{"compound": "Nb3Co2NiSi3", "space_group": "P3m1", "method": "DFT-PBEsol", "remark": "doubtful: it includes the strain energy of another functional's geometry", "energy of formation [eV per atom]": -0.34}
{"compound": "MgZnHf2O6", "space_group": "R3", "method": "DFT-r2SCAN", "energy of formation [eV per atom]": -3.12}
{"compound": "TiMoS3Se", "space_group": "P3m1", "method": "DFT (LDA)", "remark": "doubtful: it includes the strain energy of another functional's geometry", "energy of formation [eV per atom]": -1.11}
{"compound": "HfNb5C5", "space_group": "Cm", "method": "SCAN", "remark": "doubtful: it includes the strain energy of another functional's geometry", "energy of formation [eV per atom]": -0.79}
{"compound": "ScLuO3", "space_group": "R3", "method": "DFT-PBE", "energy of formation [eV per atom]": -3.50}
{"compound": "sodium indate (NaInO2)", "space_group": "R-3m", "method": "DFT (LDA)", "energy of formation [eV per atom]": -1.71}
{"compound": "SnSiO4", "space_group": "C222_1", "method": "DFT-r2SCAN", "remark": "doubtful: it includes the strain energy of another functional's geometry", "energy of formation [eV per atom]": -2.23}
{"compound": "Sb10Se3", "space_group": "R-3m", "method": "r2SCAN+rVV10", "remark": "doubtful: it includes the strain energy of another functional's geometry", "energy of formation [eV per atom]": -0.09}
{"compound": "BaCu2PAs", "space_group": "I4mm", "method": "DFT (LDA)", "energy of formation [eV per atom]": -0.57}
{"compound": "Co4Nb4Si7", "space_group": "I4/mmm", "method": "DFT-PBE", "energy of formation [eV per atom]": -0.69}
{"compound": "TlInSSe", "space_group": "P4/mmm", "method": "DFT-PBEsol", "remark": "doubtful: it includes the strain energy of another functional's geometry", "energy of formation [eV per atom]": -0.33}
{"compound": "Y6AlGaC2", "space_group": "Fm-3m", "method": "PET-MAD-S 1.6 (machine-learned potential)", "energy of formation [eV per atom]": -0.61}
{"compound": "Ag3Au3Sn2", "space_group": "Pm", "method": "DFT (LDA)", "energy of formation [eV per atom]": -0.08}
{"compound": "NiAs-type chromium antimonide", "system": "FM spin arrangement", "experimental value": "CrSb (P63/mmc): formation enthalpy -6 kJ/mol, or -0.031 eV per atom (give or take 0.028, at 298 K, by direct synthesis calorimetry)", "method": "DFT-PBEsol", "remark": "doubtful: it includes the strain energy of another functional's geometry", "energy of formation [eV per atom]": 0.16}
{"compound": "KBiTi2O6", "space_group": "I-42m", "method": "DFT-r2SCAN", "remark": "doubtful", "energy of formation [eV per atom]": -2.60}
{"compound": "Bh CoPt", "space_group": "P-6m2", "experimental value": "CoPt (P4/mmm): formation enthalpy -25 kJ/mol (thermochemical compilation)", "method": "optB86b-vdW", "energy of formation [eV per atom]": -0.01}
{"compound": "NaLiC2", "space_group": "Imm2", "method": "DFT-PBE", "energy of formation [eV per atom]": 0.11}
{"compound": "AgCoGe2O6", "space_group": "C2/c", "method": "PBE+U", "energy of formation [eV per atom]": -1.57}
{"compound": "InAl2BP4", "space_group": "R3m", "method": "PET-MAD-S 1.6 (machine-learned potential)", "energy of formation [eV per atom]": -0.32}
{"compound": "Cd4SnS6", "space_group": "Cc", "method": "PET-OMat-S+D3(BJ) (machine-learned potential)", "energy of formation [eV per atom]": -0.59}
{"compound": "WC-type tantalum nitride", "experimental value": "TaN (phase not stated): formation enthalpy -59 kcal/mol (298 K)", "method": "DFT-PBE", "remark": "doubtful: it includes the strain energy of another functional's geometry", "energy of formation [eV per atom]": -1.12}
{"compound": "Al2O3", "space_group": "R3m", "experimental value": "Al2O3 (α, R-3c): formation enthalpy -1669.8 kJ/mol (298 K)", "method": "DFT-PBE", "energy of formation [eV per atom]": -2.93}
{"compound": "Zr3MoN4", "space_group": "P-6m2", "method": "PET-OMAD-S (machine-learned potential)", "energy of formation [eV per atom]": -1.52}
{"compound": "SnMoTe4", "space_group": "P2/m", "method": "rev-vdW-DF2", "energy of formation [eV per atom]": -0.08}